DFT results

Na₂CuAg₃Cl₆ (space group C2)
functional: WC
calculated Eg^dir: 1.064 eV

silica (space group Cc)
functional: r2SCAN+D3(BJ)
calculated Eg^dir: 6.347 eV
experimental value: SiO2 (P42/mnm): optical gap = 8.75 eV (single crystal, 290 K, optical absorption threshold)

alumina (space group Pnnm)
functional: DFT (LDA)
calculated Eg^dir: 3.371 eV
experimental value: Al2O3 (R-3c): band gap = 8.8 eV

Zr2HgI2Br2 (space group C2/m)
functional: HISS
calculated Eg^dir: 1.194 eV
orientationally averaged effective hole mass (harmonic average): 0.950 m₀

AgPS (space group Pnma)
functional: WC
remark: doubtful: the gap is so narrow that the bands may be crossed or inverted
calculated Eg^dir: 0.124 eV

strontium hexafluorosilicate (space group R3̄), on the lattice of CaSiF6
functional: vdW-DF3-opt1
calculated Eg^dir: 7.901 eV

zircon-type scandium vanadate
functional: hybrid DFT (HSE06)
calculated Eg^dir: 4.252 eV
experimental value: optical gap = 3.49 eV (77 K, lowest band of the luminescence excitation spectrum)

clausthalite (lead selenide), +2.4% biaxial strain in the (110) plane, other dimensions held
functional: DFT (r2SCAN)
calculated Eg^dir: 0.795 eV
experimental value: unstrained PbSe (rocksalt, Fm-3m): smallest direct gap = 0.29 eV (300 K)

RbPtO₆Cl (space group P312)
functional: r2SCAN0+SOC
calculated Eg^dir: 4.383 eV

TaPO₅ (space group P4/nmm), at 20 GPa
functional: hybrid DFT (HSE06)
calculated Eg^dir: 6.071 eV

MgPb₂ZnTe₄ (space group R3m), on the lattice of MgHg2ZnTe4
functional: PBE0
calculated Eg^dir: 2.062 eV

skippenite (Bi₂Se₂Te), +1.2% shear strain between [1-100] and [11-20]
functional: DD-r2SCANH
calculated Eg^dir: 1.204 eV
experimental value: unstrained Bi2Se2Te (alloy, R-3m): band gap = 0.25 eV (ARPES at 10-80 K)

BiSF (space group P6₃mc)
functional: HSEsol
calculated Eg^dir: 2.586 eV

Cd₂Sn₂P₃Sb (space group C2), +4.5% biaxial strain in the (010) plane
functional: hybrid DFT (HSE06)
calculated Eg^dir: 0.370 eV

MgHg₂Cd₂S₅ (space group Imm2), on the lattice of MgHg2Zn2S5
functional: GW (G0W0 from PBEsol)
calculated Eg^dir: 1.386 eV

TlSbTeO6 (space group P312), +2% biaxial strain in the (0001) plane, other dimensions held
functional: rev-vdW-DF2
calculated Eg^dir: 1.748 eV